[hybrid DFT (HSE06)] orthorhombic lithium gallium disulfide, geometry optimized with r2SCAN: calculated lowest direct bandgap = 4.25 eV [experiment: band gap = 4.15 eV]
[r2SCANh] tetragonal barium tungsten oxide: mean atomic volume = 17 A^3/atom
[r2SCAN-L] chromic chloride [C2/m]: mean atomic volume = 23 A^3/atom [experiment: CrCl3 (P3212): volume = 22.60 Å³/atom (diffraction)]
[AM05] half-Heusler MnPtSn [F-43m]: spin moment per Mn atom = 3.58 Bohr magnetons [experiment: ordered moment = 3.52 μB (cubic half-Heusler, for Mn, 2 K, powder neutron diffraction)]